Calculated properties

| Compound | Space group | System | Theory | Remark | Volume [Å³/atom] | measured |
|---|---|---|---|---|---|---|
| Ba₄H₄At₃Cl | I4mm | - | optB88-vdW | - | 30.1 | - |
| Ba2In3Sn | Cm | - | r²SCAN | - | 33.3 | - |
| AlInGa₂N₂As₂ | Pm | +1.5% biaxial strain parallel to (001) | r2SCAN+SOC | - | 17.6 | - |
| ZrGaAl₂ | I4/mmm | at 5 GPa | vdW-DF3-opt1 | - | 16.6 | - |
| ZrSnO₄ | P2₁/c | - | r²SCAN | doubtful: two programs disagree under PBEsol | 12.5 | - |
| ZnAg | I4₁/amd | - | r2SCAN+SOC | - | 15.6 | ZnAg (Pm-3m): volume 15.72 Å³/atom (diffraction) |
| Sr₂OIBr | Ima2 | - | r²SCAN | - | 30.2 | - |
| BaAl2O4 | C2 | -2.4% uniaxial strain along [001] | SCAN+rVV10 | doubtful | 14.6 | unstrained BaAl2O4 (P6322): volume 14.82 Å³/atom (diffraction) |